Simulation summary

We ran PBEsol on cubic Ir7Pb6Y4 [Im-3m] (fixed Y4Ir7Ge6 cell) and found that its density of states within about 0.4 eV of the Fermi level is 0.341 states/eV per atom, its shear modulus (Hill average) is 131.8 GPa, its Young's modulus (Hill average) is 347.3 GPa, its elastic constant C11 is 487.7 GPa, its elastic constant C12 is 232.8 GPa and its elastic constant C44 is 134.7 GPa.
We ran HSE06 on monoclinic CoO8Ti4 [C2/m] and found that its density of states within about 0.4 eV of the Fermi level is 0.097 states/eV per atom, its spin polarisation near the Fermi level is -97.82 % and its largest spin moment on one atom is 2.510 μB.
When Hf2NiSi3 [Fmmm] is calculated with vdW-DF2, the density of states within about 0.4 eV of the Fermi level is 0.295 states/eV per atom.
We ran r2SCAN on orthorhombic Ca2O4Ru [Cmce] (at 12 GPa) and found that its density of states within about 0.4 eV of the Fermi level is 0.207 states/eV per atom, its spin polarisation near the Fermi level is -57.43 % and its largest spin moment on one atom is 1.429 μB. In the lab, Ca2O4Ru (Pbca) shows an ordered moment of 1.3 μB (for Ru, by neutron diffraction, on a powder).
When monoclinic AsCu3S3Se [Cm] is calculated with WC, the density of states within about 0.4 eV of the Fermi level is 0.271 states/eV per atom.
When trigonal In5SbTe9 [P31m] is calculated with LDA, the density of states within about 0.4 eV of the Fermi level is 0.392 states/eV per atom.
When monoclinic Bi3La6PTe2 [C2/m] (fixed La6Bi3PSe2 cell) is calculated with LDA, the density of states within about 0.4 eV of the Fermi level is 0.332 states/eV per atom.
When Fe3B [I-42m] (-3.6% biaxial strain in the (100) plane, other dimensions held) is calculated with MVS, the density of states within about 0.4 eV of the Fermi level is 0.523 states/eV per atom, the spin polarisation near the Fermi level is -30.95 % and the largest spin moment on one atom is 2.400 μB.